Computed values

PBEsol run on calcite (CaCO₃) finished: volume = 12.2 A^3/atom; vs expt.: volume = 12.24 Å³/atom (diffraction)
PBE run on α-Si₃N₄ (P31c, No. 159), neutral Si vacancy (site 2 of 2), 28-atom supercell finished: mean radial shift ⟨Δr⟩ of the defect's first neighbours (negative if inward) = 0.134 Å, maximum change in position of a host atom = 0.297 Å
PBEsol run on Hf₂CO (R3̄m, No. 166) finished: average DOS within approximately ±0.4 eV of the Fermi level = 0.273 states/eV per atom
PBE run on Cr₃Fe (Fm3̄m, No. 225) (remark: not the ground state) finished: crystallographic density Dx = 7.692 g/cm^3, average nearest-neighbor distance = 2.458 Å, a = 5.677 Å, mean nearest-neighbour (NN) distance of chromium for a coordination number of 8 = 2.458 Å, mean nearest-neighbour (NN) distance of iron for a coordination number of 8 = 2.458 Å
PBEsol run on CsSrBr3 (Pnma), (100) surface, 8.4 Å film finished: average nearest-neighbor distance = 3.034 Å, vertical distance between the film's topmost and bottommost nuclei = 7.129 Å, shortest interatomic distance = 2.873 Å
PET-MAD-S 1.6 (machine-learned potential) run on AlSb (F-43m), (110) surface, 6.5 Å film finished: surface energy per unit area = 0.68 J/m2
LDA run on Si₃C (Imm2, No. 44), P-on-Si substitution (site 3 of 3), 1 out of 24 (remark: doubtful: it includes the strain energy of another functional's geometry) finished: energy of substitution = 0.94 eV
PBE run on SnPbSi₆ (R3m, No. 160), neutral antisite Si on the Sn sublattice, 32-atom supercell, referenced to the pure elements finished: formation energy E_f = -0.34 eV
PBE run on L12 FePd₃, (111)-oriented surface, film thickness 6.7 Å finished: surface energy per unit area = 1.44 J/m2
PBE run on B8 BaO, neutral O vacancy, Ba-rich case, periodic cell with 36 atoms finished: formation energy E_f = 0.66 eV
r2SCAN run on KNaBi8O12I2 (Immm) finished: electron effective mass m* = 0.35 mₑ
r2SCAN run on zinc-blende ZnO, (110)-oriented surface, film thickness 11.3 Å finished: ionization potential = 6.10 eV; vs expt.: ZnO (P63mc): ionisation energy = 8 eV (approximate)
PBE run on Ga2PSb (R-3m), (11-20) surface, 3.7 Å film finished: work function Φ = 4.84 eV
EAM (force field) run on Fe₂PtNi₉ (P3̄m1, No. 164) (remark: without LO-TO splitting) finished: highest phonon wavenumber at q = 0 (without LO–TO splitting) = 317 cm-1
RPBE run on D023 ZrAl3 (I4/mmm), Hf substituting for Zr, 10% Hf finished: average DOS within approximately ±0.4 eV of the Fermi level = 0.275 states/eV per atom
rev-vdW-DF2 run on Ni₂SbTe₂ (P6₃/mmc, No. 194), Mn-on-Ni substitution, x_Mn = 25% finished: a = 3.920 Å, c-axis length = 16.10 Å, average bond length at the dopant site (7 nearest neighbors) = 2.700 Å, volume change per atom = 2.732 %
r2SCAN+D3(BJ) run on SrZnOS (Cmcm, No. 63) finished: E_form = -2.10 eV/atom
RPBE+D3 run on wurtzite GaAs, (101̄0)-oriented surface, film thickness 3.4 Å finished: ionization potential = 5.12 eV; vs expt.: GaAs (F-43m): ionisation energy = 5.4 eV
PBEsol run on TiNbSi₄ (Amm2, No. 38), (010)-oriented surface, film thickness 7.0 Å finished: surface energy per unit area = 2.06 J/m2
PBEsol run on BaSi (Cmcm, No. 63) (remark: doubtful) finished: average electron speed at the Fermi level = 2.675 10⁵ m/s
PBEsol run on CsRbH2 (R-3m), neutral Rb vacancy, 28-atom cell, from the pure elements (remark: doubtful) finished: formation energy E_f = 2.54 eV
SevenNet-0 (machine-learned potential) run on NbVAsP (Imm2), (100) surface, 6.6 Å film finished: surface energy per unit area = 1.61 J/m2
PBEsol run on antifluorite Li₂S (Fm3̄m, No. 225), (111)-oriented surface, film thickness 13.1 Å finished: surface energy per unit area = 0.38 J/m2
PBEsol run on orthorhombic ZnGeN2 (Pna21), (100) surface, 10.9 Å film finished: conduction band minimum below the vacuum level = 4.43 eV